With DFT (r2SCAN), we obtain for ThCu₂P₂ (space group P3̄m1) (remark: without LO-TO splitting) a highest phonon wavenumber at q = 0 (without LO–TO splitting) of 336 1/cm. Calculations on ZrMnSi (space group Pnma) with DFT (PBE) yield a largest local moment of 2.31 Bohr magnetons, a saturation magnetization of 0.00 T, an absolute spin polarisation at the Fermi level of 0.0 % and an E(lowest non-FM order) − E(FM) of -23 meV per magnetic atom. Calculations on LiLa₂Sn₄ (space group Amm2) with DFT (r2SCAN) yield a smallest principal value of the phonon-limited resistivity tensor at 300 K of 25.20 uOhm cm. Calculations on RbClF₂ (space group P4/mmm) with r2SCAN+rVV10 yield an average volume per atom of 21.3 Å³/atom. With DFT (r2SCAN), we obtain for AcThSnI (space group R3m) an average volume per atom of 36.5 Å³/atom. Calculations on SrRh₂O₄ (space group P2₁/m) (temperature: 300) with Boltzmann equation in PET-MAD, on a structure that the potential relaxed and DFT didn't yield an average lattice thermal conductivity at 300 K from the Boltzmann transport equation with a machine-learned potential of 19.95 W/m·K, a largest eigenvalue of the κl tensor at 300 K (MLIP + BTE) of 25.90 W/m·K, a smallest principal value of the MLIP-based BTE lattice thermal conductivity tensor at 300 K of 10.1 W/m·K, an anisotropy factor κ_lat(max)/κ_lat(min) at T = 300 K from the BTE with MLIP force constants of 2.56, an isotropic average of κl at 300 K in the absence of isotopic disorder (MLFF-based Boltzmann transport calculation) of 20.05 W/m·K and a MLIP-BTE average phonon linewidth normalized by frequency at 300 K of 0.6 %. With r2SCAN+rVV10, from the optical spectrum, we obtain for LuRh₃ (space group Pm3̄m) a Drude plasma energy ħω_p of 5.93 eV. Calculations on CrSeI (space group F-43m) with r2SCAN+rVV10 yield a crystallographic density Dx of 5.31 g/cm3 and an atomisation energy per atom of 3.36 eV atom⁻¹. Calculations on SbPoCl (space group P6₃mc) with HSE06+D3 yield a theoretical band-gap energy of 0.61 eV. With r2SCAN+rVV10, we obtain for MgMnCl₆ (space group R3) a m*_DOS,e of 8.18 mₑ, a minimum directional electron effective mass of 4.33 mₑ, an electron effective mass in the heaviest direction of 6.22 mₑ, an energy separation to the next conduction band at the CBM of 0.20 eV, a m*_DOS,h of 9.05 mₑ and a mh* along the lightest direction of 2.68 mₑ. With an optimally tuned hybrid with spin-orbit coupling, we obtain for ZnCrO₄ (space group Cmcm) a theoretical band-gap energy of 3.74 eV. With DFT (r2SCAN), we obtain for CuCl (space group I4₁/amd) an average volume per atom of 21.4 Å³/atom. As measured, CuCl (P63mc) has a volume of 21.25 Å³/atom (diffraction). With DFT (r2SCAN), we obtain for CsZnGa₆ (space group R3̄m) an average volume per atom of 23.2 Å³/atom. Calculations on YRu₂Si₂ (space group I4/mmm) with DFT (PBEsol) yield an electrical resistivity of a square nanowire 8 nm wide at 300 K of 20.6 uOhm cm. Calculations on Rb₂Se₂S (space group Cmc2₁) with r2SCAN+rVV10 yield an average volume per atom of 32.5 Å³/atom. Calculations on MgAu₂ (space group I4/mmm) with DFT (r2SCAN) yield a crystallographic density Dx of 13.17 g/cm3, a decomposition energy (negative if stable) of 8 meV per atom, an atomisation energy per atom of 3.32 eV atom⁻¹ and a density of states at the Fermi level of 0.29 per eV per atom.